According to PET-OMat-S (machine-learned potential), orthorhombic HgZnSeTe [Amm2] has a volume per atom of 27 A^3/atom.
According to PET-OMAD-S (machine-learned potential), orthorhombic TaNbAsSb [Imm2] has a volume per atom of 19 A^3/atom.
According to r²SCAN+rVV10, monoclinic Sn$_{2}$HfSiO$_{8}$ [P2] has a volume per atom of 11 A^3/atom.
According to PBE+D3(BJ), trigonal TiPt$_{3}$S$_{6}$Se$_{2}$ [P3m1] (+2.4% biaxial strain in the (0001) plane) has a volume per atom of 19 A^3/atom.
At the DFT (LDA) level, trigonal Pb$_{2}$ZnSeTe$_{2}$ [P3m1] (at 6 GPa) shows a volume per atom of 25 A^3/atom.
At the DFT-r2SCAN level, trigonal MgZn$_{7}$S$_{6}$Se$_{2}$ [P3m1] shows a volume per atom of 21 A^3/atom.
At the DFT-PBEsol level, rhombohedral Li$_{2}$Ta$_{2}$O$_{3}$Te$_{3}$ [R3] shows a volume per atom of 18 A^3/atom.
According to DFT-PBEsol, orthorhombic Ni$_{2}$AuSn [Cmcm] has a volume per atom of 14 A^3/atom.
At the DFT-PBE level, monoclinic ordered Sn$_{0.25}$Si$_{0.25}$Ge$_{0.5}$ [C2/m] shows a volume per atom of 26 A^3/atom.
At the PET-OMat-S (machine-learned potential) level, orthorhombic WMo$_{3}$Ir$_{2}$Pt$_{2}$ [Pmm2] shows a volume per atom of 15 A^3/atom.
According to DFT-PBE, orthorhombic FeAuSi$_{2}$ [Pmn2$_{1}$] has a volume per atom of 14 A^3/atom.
At the DFT-PBE level, monoclinic Ba$_{2}$LaNbO$_{6}$ [C2/m] (+2% biaxial strain in the (100) plane) shows a volume per atom of 17 A^3/atom. Experimentally, unstrained Ba2LaNbO6 (C2/m) has a volume of 15.61 Å³/atom (300 K, diffraction).
According to PET-OMat-S+D3(BJ) (machine-learned potential), orthorhombic ordered In$_{0.2}$Ga$_{0.8}$As [Imm2] (-1% biaxial strain in the (001) plane) has a volume per atom of 24 A^3/atom.
At the DFT-PBEsol level, Rh shows a volume per atom of 14 A^3/atom. As measured, Rh (Fm-3m) has a volume of 13.75 Å³/atom (diffraction).
At the DFT-PBEsol level, fluorite-type CoSi2 [Fm-3m] shows a volume per atom of 12 A^3/atom. In experiments on it, the volume is 12.87 Å³/atom (diffraction).
At the PET-OMat-S (machine-learned potential) level, rhombohedral Ti$_{3}$W$_{3}$Ru$_{7}$ [R3m] shows a volume per atom of 15 A^3/atom.
According to revPBE, orthorhombic WTiO$_{4}$ [Cmmm] (+2% biaxial strain in the (010) plane) has a volume per atom of 12 A^3/atom.
According to DFT-PBEsol, triclinic Si$_{3}$GeN$_{4}$SeO [P1] (P1 order with 38% unlike pairs) has a volume per atom of 13 A^3/atom.
At the PET-OMat-S (machine-learned potential) level, Zn2SSe [P-4m2] (+0.75% biaxial strain in the (001) plane) shows a volume per atom of 22 A^3/atom.
At the PET-OMat-S (machine-learned potential) level, orthorhombic W$_{3}$Pt [Cmmm] (at 4.5 GPa) shows a volume per atom of 16 A^3/atom.
At the LAK level, hexagonal AgIn [P-6m2] shows a volume per atom of 23 A^3/atom.
At the PBEsol+D3 level, monoclinic ordered Sn$_{0.5}$Si$_{0.5}$S$_{2}$ [C2] (remark: doubtful: it relaxed to a cell whose proportions differ from the given one's by over 8%) shows a volume per atom of 25 A^3/atom.
At the GFN1-xTB (tight binding) level, trigonal ordered Si$_{0.5}$Sn$_{0.5}$ [P-3m1] shows a volume per atom of 26 A^3/atom.
At the DFT-PBE level, tetragonal CaBaSn$_{2}$O$_{6}$ [P4/mmm] shows a volume per atom of 14 A^3/atom.
According to DFT-PBEsol, tetragonal HfZr$_{2}$TiO$_{8}$ [I-4] (+1% biaxial strain in the (001) plane) has a volume per atom of 11 A^3/atom.
According to Vashishta (force field), 4H-SiC [P6$_{3}$mc] (-1.5% biaxial strain in the (10-10) plane) has a volume per atom of 10 A^3/atom. In the lab, unstrained SiC (R3m) shows a volume of 10.33 Å³/atom (diffraction).
At the DFT-PBEsol level, orthorhombic PbGeSSe [Pmn2$_{1}$] shows a volume per atom of 24 A^3/atom.
According to PET-OMat-S (machine-learned potential), orthorhombic Ni$_{4}$HfZrSi$_{4}$ [Cmmm] (-1% uniaxial strain along [010]) has a volume per atom of 14 A^3/atom.
According to MACE-MPA-0 (machine-learned potential), rhombohedral BiRuO$_{3}$ [R3c] (+2.4% uniaxial strain along [0001]) has a volume per atom of 13 A^3/atom.
According to DFT-r2SCAN, α-Ga2O3 [R-3c] (-2% uniaxial strain along [0001]) has a volume per atom of 10 A^3/atom. In experiments on unstrained Ga2O3 (C2/m), the volume is 10.44 Å³/atom (273 K, diffraction).
At the PET-OMat-S (machine-learned potential) level, orthorhombic In$_{6}$PNAs$_{4}$ [Pmm2] shows a volume per atom of 26 A^3/atom.
At the DFT (LDA) level, orthorhombic Cs$_{2}$FeS$_{2}$ [Ibam] shows a volume per atom of 29 A^3/atom.